formula, symmetry, system, functional, result, experiment
Hf2W2NbN5, Cm, -, PET-OMat-S (machine-learned potential), lowest optical-branch frequency at the BZ center (negative for an imaginary mode) -103.9 cm-1, -
Ni3Ag3Sn2, Pmm2, -, DFT (LDA), length of lattice vector a 4.382 Å; b lattice parameter 5.620 Å; length of lattice vector c 4.803 Å; theoretical density 10.35 g/cm^3; average nearest-neighbor distance ⟨d_NN⟩ 2.681 Å, -
W2MoS6, -, "sheet, +1.2% uniaxial strain along the shortest lattice vector", HSE03, calculated bandgap 2.21 eV, -
TiMo, R-3m, -, DFT-PBE, theoretical density 7.331 g/cm^3; average nearest-neighbor distance ⟨d_NN⟩ 2.694 Å; length of lattice vector a 3.030 Å; length of lattice vector c 12.29 Å; minimum distance from Mo to any other atom 2.694 Å, -
α-titanium, -, -, DFT (LDA), density of states N(E) averaged over approximately E_F ± 0.2 eV 1.060 states/eV per atom; average Fermi velocity 2.563 10⁵ m/s, -
α-cristobalite silicon(IV) oxide, P41212, -, revPBE, volume 15.8 Å^3/atom, "volume 14.11 Å³/atom (10 K, diffraction)"
WSSe, -, sheet, PET-OMat-S (machine-learned potential), lowest optical-branch frequency at the BZ center (negative for an imaginary mode) 197.1 cm-1, -
Y6TaNbO14, C2/m, +0.75% biaxial strain in the (010) plane, DFT-PBE, hole effective mass m_h* harmonically averaged over directions 1.740 m₀; energy relative to the unstrained structure 1.324 meV atom⁻¹; average in-plane stress (tensile positive) 2.307 GPa, -